Calculations on BaTe2Y (P4/mmm) with MACE-MPA-0 (machine-learned potential) (remark: without LO-TO splitting) yield a highest phonon wavenumber at q = 0 (without LO–TO splitting) of 155 cm^-1.
Calculations on B2 CoSi (-2.25% (001) biaxial strain) with PET-OMat-S (machine-learned potential) (remark: without LO-TO splitting) yield a highest phonon wavenumber at q = 0 (without LO–TO splitting) of 282 cm^-1. In experiments on unstrained CoSi (P213), the highest zone-centre phonon is 420 cm⁻¹ (single crystal, infrared reflectivity).
With MEAM (force field), we obtain for cubic AlN (F-43m) (+3.6% [001]/[110] shear strain) (remark: without LO-TO splitting) a highest phonon wavenumber at q = 0 (without LO–TO splitting) of 806 cm^-1. When AlN (F-43m) is measured, the highest zone-centre phonon is 646 cm⁻¹ (film, infrared spectroscopic ellipsometry).
Calculations on AlTe (Fm-3m) with PET-OMAD-S (machine-learned potential) (remark: without LO-TO splitting) yield a highest phonon wavenumber at q = 0 (without LO–TO splitting) of 161 cm^-1.
With DFT (PBEsol), we obtain for PtSe6Sr (P-1) (remark: without LO-TO splitting) a highest phonon wavenumber at q = 0 (without LO–TO splitting) of 235 cm^-1.
Calculations on YRuZn2 (I4/mmm) with PET-OMAD-S (machine-learned potential) (remark: without LO-TO splitting) yield a highest phonon wavenumber at q = 0 (without LO–TO splitting) of 240 cm^-1.
Calculations on Ag2BC2 (I4/mmm) with DFT (r2SCAN) (remark: without LO-TO splitting) yield a highest phonon wavenumber at q = 0 (without LO–TO splitting) of 1485 cm^-1.
Calculations on Al3PtTi2 (Cmmm) with PET-OMat-S (machine-learned potential) (remark: without LO-TO splitting) yield a highest phonon wavenumber at q = 0 (without LO–TO splitting) of 342 cm^-1.